formula, symmetry, case, functional, remark, result, experimental value
ZnBeO₂, Pmn2₁, "(001) biaxial strain, ε = -3%", PBE, -, volume per atom 9.0 Å^3/atom, -
TaNb6P7, R-3m, -, PET-MAD-S 1.6 (machine-learned potential), without LO-TO splitting, highest-frequency Γ mode without LO–TO splitting 426 cm⁻¹, -
LiHfGe, I4/mmm, -, PET-MAD-S 1.6 (machine-learned potential), -, c44 54.15 GPa; ν_VRH 0.203; longitudinal wave velocity of the polycrystalline aggregate 4.426 km s⁻¹; isotropic aggregate VS 2.701 km s⁻¹; θD from the mean sound velocity 343.7 K, -
AlNb₃C₂, P6₃/mmc, -, PBE, -, DOS within ~0.4 eV of EF 0.300 states/eV per atom, -
ordered PbS₀.₅Se₀.₅, R3̄m, -, PBE0, -, calculated lowest direct bandgap 1.350 eV, "PbS0.5Se0.5 (alloy, Fm-3m): band gap 0.33 eV (300 K)"
ScBa₂SbS₆, Fm3̄m, -, PBE, -, DOS within ~0.2 eV of EF 0.192 states/eV per atom, -
Mo₃S₄Te₂, -, 2D sheet, GLLB-SC, -, calculated E_gap 2.16 eV, -
SnTiBa₂O₆, P4/mmm, at 4 gigapascals, PBEsol, -, volume per atom 13.1 Å^3/atom, -
NbZrSi₂, Pmmm, -, PBEsol, -, volume per atom 16.4 Å^3/atom, -
Sr₂BN₂I, R3̄m, -, PBEsol, -, enthalpy of formation -1.39 eV/atom, -
rhombohedral TaBiBa₂O₆, -, -, PBE, -, volume per atom 16.2 Å^3/atom, -
TiScC₂, R3̄m, "ε_[0001] = +1%, uniaxial", PBEsol, -, a 3.127 Å; length of lattice vector c 15.72 Å; mass density 4.372 g/cm³; ⟨dNN⟩ 2.202 Å; shortest Ti–neighbor distance in the first coordination shell 2.171 Å; longest center-to-vertex distance in the Ti coordination polyhedron 2.171 Å, -
ZnGeI₆, -, 2D sheet, PBEsol, -, electron affinity (EA) 5.78 eV, -
HfTaNbN3, Cm, +2.25% shear strain between [001] and [010], PBE, -, DOS within ~0.4 eV of EF 0.321 states/eV per atom; strain energy 2.909 meV/atom; shear stress component 3.776 GPa, -
AgCsF₂, P4/mmm, -, r²SCAN+D3(BJ), -, enthalpy of formation -1.79 eV/atom, -
VMnSi3, Cmcm, -, PBE, -, enthalpy of formation -0.03 eV/atom, -
NbSc₂SrO₆, R32, at 1.5 gigapascals, BLYP, -, volume per atom 13.4 Å^3/atom, -
In₂LiGe₂, I4₁/amd, -, PET-OMAD-S (machine-learned potential), -, c11 45.89 GPa; c12 43.07 GPa; c13 17.54 GPa; c33 28.40 GPa; c44 -4.51 GPa, -
Al₅V₂, P4/mbm, "ε_[100] = -1%, uniaxial", PBEsol, -, volume per atom 15.4 Å^3/atom, -
silicon(IV) oxide (SiO₂), C2, -, PBE+D3, -, electron effective mass 1.36 mₑ, "SiO2 (amorphous): electron mass 0.5 m_e (film, tunnelling effective mass, thermally grown thin oxide, Fowler-Nordheim tunnelling)"
cubic ReO3, Pm-3m, at 15 GPa, PBEsol, -, a 3.703 Å; mass density 7.657 g/cm³; ⟨dNN⟩ 1.852 Å; shortest O–neighbor distance in the first coordination shell 1.852 Å; longest center-to-vertex distance in the O coordination polyhedron 1.852 Å; (V − V0)/V0 -5.044 %, "ReO3 (cubic, Pm-3m) at ambient pressure: density 7.424 g/cm³ (293 K, X-ray density); ReO3 (simple cubic, Pm-3m) at ambient pressure: a = 3.734 Å"
Zn₅Ni₅CaSr, Cmm2, -, MACE-MPA-0 (machine-learned potential), -, G_VRH 40.29 GPa; Hill Young's modulus EH 103.5 GPa; ν_VRH 0.285; longitudinal wave velocity of the polycrystalline aggregate 4.549 km s⁻¹; isotropic aggregate VS 2.495 km s⁻¹; θD from the mean sound velocity 328.7 K, -
tungsten monophosphide (WP), P6̄m2, -, RPBE, -, enthalpy of formation -0.35 eV/atom, -
zinc indate (ZnIn₂O₄), Pnma, -, PBEsol, -, volume per atom 12.9 Å^3/atom, -
HgMg2S2Se, Imm2, -, PBEsol, -, electron effective mass 0.18 mₑ, -
Ga2Al3P2As3, Cm, -, PBE, -, a 20.74 Å; cell length b 3.994 Å; length of lattice vector c 5.638 Å; mass density 3.747 g/cm³; ⟨dNN⟩ 2.419 Å; β (conventional cell) 105.8 degrees, -
ordered MgS₀.₅Te₀.₅, P4/mmm, at 4 gigapascals, PBEsol, -, volume per atom 20.6 Å^3/atom, -
SnNF, F4̄3m, -, r2SCAN, -, ν_VRH 0.281; longitudinal wave velocity of the polycrystalline aggregate 6.338 km s⁻¹; isotropic aggregate VS 3.498 km s⁻¹; θD from the mean sound velocity 509.0 K, -
FeOCl-type titanium nitride bromide, -, "ε_[001] = -4.5%, uniaxial", PBE+D3(BJ), -, a 3.356 Å; cell length b 3.942 Å; length of lattice vector c 7.893 Å; mass density 4.510 g/cm³; ⟨dNN⟩ 2.198 Å; shortest N–neighbor distance in the first coordination shell 2.004 Å, "TiNBr (Pmmn): a = 3.349, b = 3.927 Å (quoted experiment, on the paper's own axes)"
Ru₃TiO₈, P2/m, "(001) biaxial strain, ε = -1%", PBEsol, -, longest center-to-vertex distance in the O coordination polyhedron 1.982 Å; strain component in the direction normal to (001) 1.513 %, -
WC-type molybdenum mononitride, -, -, LDA, -, DOS within ~0.2 eV of EF 0.525 states/eV per atom; average Fermi velocity 6.424 10⁵ m/s, -
ordered Cd₀.₂₅Hg₀.₇₅Te, P4̄3m, -, AM05, -, G_VRH 14.52 GPa; Hill Young's modulus EH 38.72 GPa; c11 50.05 GPa; c12 33.11 GPa; c44 20.82 GPa; ν_VRH 0.334, -